Calculated properties

[rev-vdW-DF2] ordered W0.5Mo0.5PI [Pmc21]: atomic volume = 22.1 Å^3/atom
[DFT-PBEsol] ordered Sn2.25Si0.75O4 [C222], -1.5% biaxial strain in the (001) plane: atomic volume = 13.9 Å^3/atom
[PBE+D3(BJ)] hcp Cu, -1.6% biaxial strain in the (0001) plane: atomic volume = 11.1 Å^3/atom [observed: unstrained Cu (Fm-3m): volume 11.81 Å³/atom (diffraction)]
[rev-vdW-DF2] Sn5Zn3O8 [P4mm]: atomic volume = 17.3 Å^3/atom
[r2SCAN+D3(BJ)] AuScO2 [P4/mmm]: atomic volume = 14.1 Å^3/atom
[MACE-MPA-0 (machine-learned potential)] In2SbAs [P-4m2]: atomic volume = 32.8 Å^3/atom
[MACE-MPA-0 (machine-learned potential)] Li7Mn4IrO12 [C2]: atomic volume = 9.4 Å^3/atom
[DFT (r2SCAN)] Hf2N2O [I4/mmm]: atomic volume = 17.1 Å^3/atom